Computed values

TiMoSi$_2$C$_4$ (P3m1, #156) by DFT (PBEsol) => cell volume per atom 11.6 A^3/atom
Co$_2$AuIn (P4/mmm, #123) by DFT-LDA => enthalpy of formation 0.13 eV/atom
Sr$_3$BSbO$_3$ (P6$_3$/mmc, #194) by DFT-LDA (remark: doubtful: it includes the strain energy of another functional's geometry) => enthalpy of formation -2.61 eV/atom
chromium(II) sulfide (P6$_3$/mmc, #194) by PBEsol+DMFT (remark: not the ground state) => largest local d moment surviving at long times in the paramagnet 3.864 μB, maximum instantaneous local moment of a d shell 4.011 μB
NaPrSe$_2$ (R-3m, #166) by DFT (r2SCAN) => cell volume per atom 27.5 A^3/atom
AgZn2InO4 (I-42m), -1% uniaxial strain along [110] by r²SCAN+D4+SOC => energy relative to the unstrained structure 0.310 meV per atom, σ (uniaxial, tension positive) -0.730 GPa
In6SeS3 (Pm) by DFT (PBEsol) => enthalpy of formation -0.39 eV/atom
magnesium orthotitanate (P-3m1, #164), +4.5% shear strain between [1-100] and [0001] by hybrid DFT (HSE06) => calculated E$_g$^dir 6.044 eV
stannite Cu2CdSiTe4 (I-42m) by DFT (r2SCAN) (remark: without LO-TO splitting) => maximum zone-center phonon frequency (no LO-TO splitting) 350 cm^-1
In$_3$Ga$_2$AlAs$_6$ (P-4m2, #115) by DFT (PBEsol) (remark: without LO-TO splitting) => maximum zone-center phonon frequency (no LO-TO splitting) 354 cm^-1
GeScSbSe (P3m1) by LDA (VWN) => calculated energy gap 0.25 eV
chalcopyrite AuInTe$_2$ by DFT (PBEsol) => cell volume per atom 32.6 A^3/atom
pyrite-type silicon diarsenide by DFT (r2SCAN) => cell volume per atom 18.5 A^3/atom [experimental value: volume = 18.21 Å³/atom (diffraction)]
SiN$_2$ (Pa-3, #205), +1% uniaxial strain along [110] by HSE06+BSE => BSE refractive index at 589 nm 2.353
BaSr$_2$Mg$_2$O$_5$ (C2/m, #12) by r²SCAN+D3(BJ)-ATM (remark: doubtful: it includes the strain energy of another functional's geometry) => enthalpy of formation -2.74 eV/atom
Pb$_2$InO$_3$F (P4/nmm, #129) by DFT (r2SCAN) (remark: without LO-TO splitting) => maximum zone-center phonon frequency (no LO-TO splitting) 646 cm^-1